Calculated properties

Al₃AsBi₂ in P3m1 | PET-OMat-S (machine-learned potential) | V/N: 30.0 A^3/atom
GeN₂OSi in P2₁, biaxially strained by -0.75% in the (100) plane | revPBE+D3(BJ)-ATM | average electron effective mass: 0.43 m₀
Ba₂O₉SrTi₃ in P4mm, biaxially strained by -1.5% in the (100) plane | DFT (PBEsol) | cell parameter along the c axis: 11.83 Å | volumetric mass density: 5.906 g/cm³ | mean nearest-neighbour distance: 2.084 Å | shortest center-to-vertex distance in the Ba coordination polyhedron: 2.762 Å | distance from barium to the furthest atom in its first coordination sphere: 2.872 Å | lattice strain perpendicular to the (100) planes: 1.018 %
GePb₁₄Sn in P-4m2 | DFT-LDA | heat of formation: 0.21 eV atom⁻¹
TeSe in P3221, +1.6% biaxial strain in the (0001) plane | DFT-LDA | energy relative to the unstrained structure: 2.015 meV/atom | average in-plane normal stress (+ tensile, − compressive): 0.749 GPa
Mo₃S₈Ta in Imm2, ε = +1% along [010], all other strain components zero | vdW-DF-C09 | N(E) within ~0.4 eV of E_F: 0.231 states/eV per atom
Pr2CdTiO6 in Fm-3m | DFT (PBEsol) | calculated E_gap: 0.00 eV
Li₂Pd₇Pt₇ in Cm | DFT (PBE) | N(E) within ~0.4 eV of E_F: 1.083 states/eV per atom
sodium bismuth sulfide (NaBiS₂) in Fdd2 | DFT (PBE) | heat of formation: -0.73 eV atom⁻¹
1T-PdSe2 in P-3m1, at 3 GPa | DFT (PBEsol) | lattice constant a: 3.727 Å | cell parameter along the c axis: 4.619 Å | volumetric mass density: 7.902 g/cm³ | mean nearest-neighbour distance: 2.504 Å | min. NN distance for Pd: 2.504 Å [lab value: PdSe2 (distorted pyrite-type orthorhombic, Pbca) at ambient pressure: density = 6.77 g/cm³]
Tl5Sb4Bi in I-4m2 | r2SCAN+SOC | N(E) within ~0.2 eV of E_F: 0.148 states/eV per atom
In2Te5 in I4/m | PBE+D3(BJ) | V/N: 34.0 A^3/atom [lab value: In2Te5 (C2/c): volume = 35.19 Å³/atom (diffraction)]
iron palladium (FePd) in R-3m, ferromagnetically ordered | DFT (PBEsol) | magnetic moment per atom: 1.58 μB per atom [lab value: FePd (alloy, Fm-3m): saturation moment per atom = 1.685 μB (magnetic induction)]
InSn2NbO6 in P4/mmm | HSE06@PBE | calculated E_gap: 2.71 eV
Au₆Cs₄S₅ in P31m, ε = +1.5% along [0001], all other strain components zero | HSE06@PBE | calculated E_gap: 3.13 eV
CaCuOS in Pmmm | DFT (PBE) | V/N: 16.8 A^3/atom
AlBN₂ in Pmmn | optB88-vdW (remark: doubtful) | harmonic mean of the directional hole effective masses: 1.067 m₀
Ba₄HfO₁₂Ti₂Zr in Amm2, biaxially strained by -2% in the (100) plane | PET-OMat-S (machine-learned potential) | energy relative to the unstrained structure: 9.692 meV/atom | average in-plane normal stress (+ tensile, − compressive): -5.748 GPa
silicon carbide (SiC) in P6₃/mmc | GFN1-xTB (tight binding) | relative energy E_rel (reference: P63mc structure): 846.8 meV/atom
BaO₃Sr₂ in P-3m1, uniaxial [0001] strain of -3% | RPBE | energy relative to the unstrained structure: 6.509 meV/atom | uniaxial stress (+ tensile, − compressive): -3.472 GPa
TaZn₂ in Fd-3m, ε = +1% along [111], all other strain components zero | PET-OMat-S (machine-learned potential) | energy relative to the unstrained structure: 1.241 meV/atom | uniaxial stress (+ tensile, − compressive): 2.598 GPa
CoFeO₆Sc₂ in R3 | RPBE | N(E) within ~0.2 eV of E_F: 0.438 states/eV per atom | spin polarisation in the vicinity of the Fermi level: 88.95 % | largest local spin magnetic moment μ_spin: 3.137 μ_B
Pb3P2As4Cl4 in P3m1, at 2 GPa | rev-vdW-DF2 | V/N: 24.7 A^3/atom
Ge₂MgO₆Zn in R3, (0001) biaxial strain, ε_∥ = +4.5%, ε_⊥ = 0 | rigid-ion Morse (force field) | energy relative to the unstrained structure: 59.03 meV/atom | average in-plane normal stress (+ tensile, − compressive): 19.36 GPa
AlInN₂ in P-6m2, under 4 GPa | HSE06@PBE | calculated minimum direct band gap: 2.579 eV [lab value: Al0.5In0.5N (alloy, wurtzite, P63mc): optical gap = 2.56 eV (film, sputtered on sapphire, degenerate n-type 10^20-10^21 cm-3, Burstein-Moss shifted)]
Mg2Zn3Se2Te3 in R3m | DFT (PBE) (remark: without LO-TO splitting) | highest optical phonon frequency at Γ: 307 cm⁻¹
Cr₂O₂Se₂Zn in Cm, AFM stacking of FM (010) layers | DFT (PBEsol) | volumetric mass density: 5.519 g/cm³ | mean nearest-neighbour distance: 2.074 Å
C₂MoZr in P4/mmm, biaxially strained by +0.75% in the (001) plane | DFT (PBEsol) | calculated E_gap: 0.00 eV
NbPF in P-6m2 | rev-vdW-DF2 (remark: doubtful) | N(E) within ~0.2 eV of E_F: 0.430 states/eV per atom
GaIn₂O₆Sc in R3 | AM05 | harmonic mean of the directional hole effective masses: 1.997 m₀
rock-salt aluminum arsenide | r2SCAN meta-GGA | V/N: 18.3 A^3/atom [lab value: AlAs (F-43m): volume = 22.67 Å³/atom (diffraction)]
Hf₂N₂O in Cm, [010]–[100] shear strain: +6.75% | DFT (PBEsol) | average electron effective mass: 1.12 m₀